Calculated properties

[DFT (PBEsol)] B2 PdMg: B_0 = 104 GPa
[DFT (r2SCAN)] Zr2VN3 [P-3m1] (remark: doubtful): B_0 = 269 GPa
[PET-OMAD-S (machine-learned potential)] wurtzite boron phosphide, under 4 GPa pressure: B_0 = 180 GPa [observed: BP (zinc blende, F-43m) at ambient pressure: bulk modulus 173 GPa (elastic measurements)]
[DFT (PBE)] hawleyite (cadmium sulfide): B_0 = 54 GPa [observed: CdS (P63mc): bulk modulus 61.5 GPa]
[DFT (LDA)] calcium oxide, under 12 GPa pressure: B_0 = 181 GPa [observed: CaO (Fm-3m) at ambient pressure: bulk modulus 111 GPa (300 K)]
[PET-OMAD-S (machine-learned potential)] antiperovskite Sr3PbO [Pm-3m]: B_0 = 44 GPa
[PET-OMAD-S (machine-learned potential)] Ti4C3N [Pm-3m]: B_0 = 262 GPa
[PET-OMAD-S (machine-learned potential)] aluminum, under 10 GPa pressure: B_0 = 120 GPa [observed: Al (fcc, Fm-3m) at ambient pressure: bulk modulus 76 GPa]